Calculated properties

Compound & Space group & Functional & Volume [Å³ per atom] & lab value \\
\hline
Rb2Tl8S5 & P1 & r²SCAN+rVV10 & 30.1 & - \\
magnesium scandium sulfide thiospinel & - & r²SCAN+D3 & 21.3 & volume 21.43 Å³/atom (diffraction) \\
yttrium fluoride & Pmmn & DFT-r2SCAN & 11.6 & YF3 (Pnma): volume 11.96 Å³/atom (diffraction) \\
VMoS4 & P-6m2 & r²SCAN+rVV10 & 17.9 & - \\